Computed values

## Ir
PBEsol results
electron-phonon interaction constant lambda: 0.396
300 K electron mean free path: 9.127 nm
lab value: electron–phonon coupling constant = 0.34 (by McMillan's formula)

## Pd, at 20 GPa
PBEsol results
electron-phonon interaction constant lambda: 0.300
300 K electron mean free path: 9.509 nm

## Ag (Fm-3m)
PBEsol results
electron-phonon interaction constant lambda: 0.122
300 K electron mean free path: 52.51 nm
lab value: electron–phonon coupling constant = 0.1 (empirical, from tunnelling, Tc and specific heat)

## C15 TaV2 (Fd-3m), at 6 GPa
PBEsol results
electron-phonon interaction constant lambda: 0.818
300 K electron mean free path: 1.726 nm

## hexagonal Au2Ba (P6/mmm), -1% (10-10) biaxial strain
PBEsol results
electron-phonon interaction constant lambda: 0.311
300 K electron mean free path: 12.47 nm

## W3Cu (Pm-3m)
PBEsol results
electron-phonon interaction constant lambda: 0.451
300 K electron mean free path: 7.409 nm

## cubic NbW (Pm-3m)
r2SCAN results
electron-phonon interaction constant lambda: 0.277
300 K electron mean free path: 15.61 nm

## rocksalt NZr, at 2.5 GPa
PBEsol results
electron-phonon interaction constant lambda: 0.677
300 K electron mean free path: 6.308 nm
lab value: NZr (Fm-3m) at ambient pressure: electron–phonon coupling constant = 0.627 (by McMillan's formula from the critical temperature)